UAsTe (I4/mmm): calculated and measured properties

Lattice constant c. Calculations give 16.81 Å with PBEsol. Measurements give 17.254 Å, 17.256 Å (UGeTe type) and 17.27 Å (diffraction).

Band gap. Calculations give 0.00 eV with PBEsol, 0.00 eV with HSE03, 0.00 eV with LDA (VWN), 0.00 eV with HSE06, 0.00 eV with r²SCAN, 0.00 eV with r2SCAN+rVV10, 0.00 eV with LDA, 0.00 eV with MVS, 0.00 eV with N12-SX and 0.00 eV with PBE. Experiment gives 0 eV (UGeTe type, metallic, no gap).

Volume. Calculations give 23.03 Å³/atom with LDA, 25.44 Å³/atom with r2SCAN+rVV10, 24.94 Å³/atom with SevenNet-l3i5 (machine-learned potential), 24.86 Å³/atom with PET-OMat-S (machine-learned potential), 26.04 Å³/atom with r²SCAN, 25.13 Å³/atom with PBE and 23.56 Å³/atom with PBEsol. Measurements give 24.79 Å³/atom (diffraction) and 24.74 Å³/atom (diffraction).